Simulation summary

## In3GaN4 (Pm, #6), +3.6% [010]/[100] shear strain
CHGNet 0.3.0 (machine-learned potential) results
energy relative to the unstrained cell: 1.696 meV/atom
shear stress: 0.985 GPa

## zirconium nitride (Fm-3m, #225), at the lattice parameters of NbN
TPSS results
remark: without LO-TO splitting
highest zone-center phonon frequency: 608 cm-1

## gamma-yttrium disilicate
PBEsol results
energy relative to the C2/m structure: 2.13 meV/atom

## InAlBi2 (Amm2, #38)
r²SCAN results
transverse speed of sound in a polycrystal: 1.669 km/s
elastic Debye temperature: 181.2 K

## KSr2AsCl2 (P-6m2, #187)
HSE06 results
calculated smallest direct gap: 1.208 eV

## PtPdSi2 (P21/m), -1% biaxial strain in the (001) plane
MACE-MPA-0 (machine-learned potential) results
volume: 15 Å³/atom

## TaWO4 (Cmmm)
PW91 results
remark: doubtful: it includes the strain energy of another functional's geometry
formation energy: -2.3 eV/atom

## Sr5MoV4O15 (C2/m, #12)
PBE+U results
formation energy: -2.9 eV/atom

## PbCdTe2 (P-6m2), at 1.5 GPa
rev-vdW-DF2 results
calculated band gap: 0.0 eV

## ReSSe (R3m, #160)
rVV10 results
remark: without LO-TO splitting
highest zone-center phonon frequency: 337 cm-1

## Al5BN6 (P3m1, #156)
rev-vdW-DF2 results
remark: doubtful: it includes the strain energy of another functional's geometry
formation energy: -1.4 eV/atom

## MnFeNi (Imm2, #44), under biaxial strain of +1.2% in the (001) plane
PBEsol results
remark: doubtful
longest distance from Mn to its first shell of neighbours: 2.462 Å
strain normal to the (001) plane: -0.764 %

## cubic strontium titanate (Pm-3m, #221), under an applied pressure of 5 GPa
PBE results
volume: 12 Å³/atom
measured: SrTiO3 (Pm-3m) at ambient pressure: volume 11.91 Å³/atom (diffraction)

## Pb2Si4C3Ge3 (P3m1), at 0.5 GPa
optB88-vdW results
volume: 19 Å³/atom

## Ca2TiSnO6 (P4/mmm)
PBE results
density: 4.540 g/cm³
mean distance to the nearest neighbour: 2.113 Å
lattice constant a: 3.979 Å
lattice constant c: 7.920 Å
mean distance from the Sn site to its 6 nearest neighbours: 2.010 Å

## BaPbTiSnO6 (F-43m, #216), -2.4% uniaxial strain parallel to [001]
LDA results
energy relative to the unstrained cell: 6.718 meV/atom
uniaxial stress, positive in tension: -7.027 GPa

## Ni3Pd (C2/m, #12)
PBEsol results
density of states within about 0.2 eV of the Fermi level: 1.602 states/eV per atom
spin polarisation near the Fermi level: -79.19 %
largest spin moment on one atom: 0.715 μB

## Al7As3PSb3 (P1, #1), at the lattice parameters of Ga7As3PSb3
HSE06+D3(BJ) results
calculated smallest direct gap: 2.317 eV

## MgPbSe2 (R3m, #160)
HSE06@PBE results
calculated smallest direct gap: 2.213 eV

## ZrSnS2Se2 (P3m1, #156)
LDA (VWN) results
mean electron effective mass: 0.39 m_e

## SrPbNb2O6 (P4/mmm, #123)
optB88-vdW results
density of states within about 0.2 eV of the Fermi level: 0.323 states/eV per atom

## TlMnLaMoO6 (F-43m, #216)
PBE results
net magnetic moment: 0.3 μB/atom

## NbWMoSi6 (Fmm2, #42)
r²SCAN results
density of states within about 0.2 eV of the Fermi level: 0.270 states/eV per atom

## NbZrCN (R3m, #160)
PBE results
volume: 12 Å³/atom